crystal	symmetry	system	method	remark	result	measured
tetragonal MgPb	P4/mmm	+3.6% (001) biaxial strain	PBE+D3(BJ)	doubtful	energy relative to the unstrained cell 3.539 meV/atom	-
hexagonal manganese bismuthide (MnBi)	P6_3/mmc	at 1.5 GPa	PBEsol	-	density of states within about 0.2 eV of the Fermi level 0.513 states/eV per atom; mean Fermi velocity 5.527 10⁵ m/s; spin polarisation near the Fermi level 4.58 %; largest spin moment on one atom 3.227 μB	MnBi (P63/mmc) at ambient pressure: ordered moment 3.9 μB (single crystal, for Mn, 5 K, single-crystal neutron diffraction)
trigonal ZrSi5C6	P3m1	-	PET-OMat-S (machine-learned potential)	-	elastic constant C11 392.9 GPa; elastic constant C12 91.28 GPa; elastic constant C13 60.78 GPa; elastic constant C33 449.6 GPa; elastic constant C44 -81.10 GPa	-
Ba3Hf3Al2N2	P-4m2	-	r²SCAN+rVV10	-	density of states within about 0.2 eV of the Fermi level 0.623 states/eV per atom	-
hexagonal boron nitride	-	uniaxially strained by -1.5% along [1-100]	LDA	-	mean electron mass 0.53 electron masses	-
monoclinic ordered Sn0.5Si0.5O2	C2	uniaxially strained by +2% along [001]	PBEsol	-	mean electron mass 0.65 electron masses	-
trigonal ordered Cd0.5Zn0.5Se	P3m1	-	PBE	-	hole mass (harmonic mean over directions) 0.224 m_e	-
HfO2	P42/nmc	-	GW (G₀W₀@PBE)	-	calculated band gap 6.33 eV	HfO2 (phase not stated): band gap 5.8 eV (approximate value)